Ca₂MgO₇Si₂ [P-42₁m]
functional: revPBE
static k value: 13.6
lab value: static permittivity = 7.97 (along c, two-terminal capacitance at 1 MHz)

KTP-type O₅PTiTl
functional: PBEsol
computed min. direct gap: 2.79 eV

F₄Sn [I4/mmm]
functional: PBE+D3
E_form: -2.38 eV per atom
lab value: formation enthalpy = -1188 kJ/mol, or -2.463 eV/atom (298.15 K)

Tl-2212 (Ba₂CaCu₂O₈Tl₂)
functional: HSE06+D3
a: 3.825 angstrom
cell parameter along the c axis: 29.489 angstrom
lab value: a = 3.855, c = 29.318 Å (O8+delta)

Al₄B₁₄Ba₆O₃₃ [P-1]
functional: HSE06
volume per atom: 12.6 Å3/atom
lab value: volume = 12.44 Å³/atom (290 K, diffraction)

Ti2Ga [P63/mmc]
functional: B3LYP
net magnetization: 0.32 μ_B/atom

chalcopyrite AgGaSe₂ [I-42d]
functional: SCAN
a: 5.981 angstrom
cell parameter along the c axis: 11.047 angstrom
lab value: a = 5.985, c = 10.9 Å (chalcopyrite, 298 K)

Ba₂BiInSe₅ [Cmc2₁]
functional: optB88-vdW
volume per atom: 30.9 Å3/atom
lab value: volume = 30.29 Å³/atom (293 K, diffraction)

Na₂O₄S-V
functional: revPBE
a: 6.050 angstrom
lattice constant b: 10.195 angstrom
cell parameter along the c axis: 12.704 angstrom
lab value: a = 5.86 Å (oF56, on the paper's own axes)

half-Heusler BiGdPd
functional: r2SCAN+D4
E_form: -1.02 eV per atom

gamma-CuTi-type AgTi
functional: PBE0
a: 2.905 angstrom
cell parameter along the c axis: 8.179 angstrom
lab value: a = 4.11 Å (tP4)

MnPSe₃ [R-3]
functional: r2SCANh
computed energy band gap: 2.53 eV
lab value: band gap = 2.5 eV

CsCl-type TmZn
functional: PBE0
volume per atom: 21.9 Å3/atom
lab value: volume = 21.70 Å³/atom (diffraction)

Sc₅Si₃ [P6₃/mcm]
functional: LAK
volume per atom: 19.8 Å3/atom

Cd₂O₁₂S₃Tl₂ [P2₁3]
functional: r2SCAN
volume per atom: 14.8 Å3/atom
lab value: volume = 14.69 Å³/atom (diffraction)

orthorhombic Ru₂Si₃
functional: r2SCAN
volume per atom: 13.7 Å3/atom
lab value: volume = 13.45 Å³/atom (diffraction)

c-BN, on the r2SCAN structure
functional: r2SCAN with independent particles and HSE06's gap, at long wavelengths
refractive index (RI): 2.05
Δn: 0.000
lab value: refractive index = 2.117 (zincblende, nominally at 540-590 nm); BN (hexagonal layered (hBN), P63/mmc): size of the birefringence = 0.9 (single crystal, at 250 nm, optically negative, imaging spectroscopic ellipsometry)

defect chalcopyrite Ga₂S₄Zn [I-4]
functional: HSEsol
a: 5.270 angstrom
cell parameter along the c axis: 10.302 angstrom
lab value: a = 5.274, c = 10.44 Å (defect chalcopyrite, 298 K, structure uncertain)

antifluorite K₂Te
functional: PBEsol
a: 8.091 angstrom
lab value: a = 8.168 Å (antifluorite)

Br₂Ti [P-3m1]
functional: SCAN
remark: in its own antiferromagnetic order
net magnetization: 0.00 μ_B/atom

matlockite-type BaClF
functional: r2SCAN, at 300 K with vibrations
volume per atom: 23.9 Å3/atom
lab value: volume = 23.56 Å³/atom (diffraction)

chalcopyrite P₂SnZn [I-42d]
functional: vdW-DF-cx
B_0: 71 GPa
lab value: bulk modulus = 69.4 GPa (chalcopyrite, 298 K)

BaLa2In2Se7 [Pbam]
functional: AM05
E_form: -1.44 eV per atom

Fe3Al [Fm-3m]
functional: LAK
a: 5.914 angstrom
lab value: a = 5.791 Å (D0_3)